Calculated properties

compound  symmetry  theory  V/N [Å3/atom]  observed
ThPaN2 (thorium protactinium nitride)  R-3m, No. 166  r2SCAN  16.1  -
LiYMo3O8  P3m1  r2SCAN+U  11.5  -
adamite (Zn2(AsO4)(OH))  -  r2SCAN+rVV10  11.7  volume = 12.06 Å³/atom (diffraction)
NaBe2As2  Pnma  r2SCAN+rVV10  16.6  -
Co2Ni2CuBe2  I4/mmm  r2SCAN  9.8  -
LaYAl2O6 (lanthanum yttrium aluminum oxide)  R32, No. 155  r2SCAN  10.6  -
NaHTe  R3m  r2SCAN  24.3  -
KLuS2 (potassium lutetium sulfide)  R-3m, No. 166  r2SCAN  24.7  volume = 24.61 Å³/atom (301 K, diffraction)
NdGaSb2  C2221  r2SCAN+rVV10  26.5  -
NaLiWO4 (sodium lithium tungsten oxide)  Cmcm, No. 63  r2SCAN  13.5  -
La3Th5P8  R-3m  r2SCAN  26.1  -
La3InC (lanthanum indium carbide)  Pm-3m, No. 221  r2SCAN  29.1  -
RhBi2 intermetallic  C2/m, No. 12  r2SCAN+rVV10  25.1  RhBi2 (P21/c): volume = 24.14 Å³/atom (diffraction)
CoBe3 intermetallic  P63/mmc, No. 194  r2SCAN  8.2  -
In3NbMo2S6 (indium niobium molybdenum sulfide)  P-62m, No. 189  vdW-DF3-opt2  20.6  -
Rb4Te (rubidium telluride)  R-3m, No. 166  rev-vdW-DF2  67.8  -
LiOsAs (lithium osmium arsenide)  P4/nmm, No. 129  r2SCAN+rVV10  16.3  -
SrBr2 (strontium bromide)  Pca21, No. 29  r2SCAN  34.3  SrBr2 (P4/n): volume = 32.08 Å³/atom (diffraction)
TiVBe2Si2 (titanium vanadium beryllium silicide)  P-3m1, No. 164  r2SCAN  11.9  -
In2Ga3  I4mm  r2SCAN  22.6  -
Li2CeCu2Si2 (lithium cerium copper silicide)  R-3m, No. 166  r2SCAN+rVV10  16.2  -
LiMg2Ga2 intermetallic  P4/m, No. 83  r2SCAN  17.9  -
KAlO2 (potassium aluminum oxide)  I-42d, No. 122  r2SCAN  14.4  KAlO2 (Pbca): volume = 14.35 Å³/atom (diffraction)
ZnMoTeO6  P21212, No. 18  r2SCAN  13.2  volume = 13.16 Å³/atom (293 K, diffraction)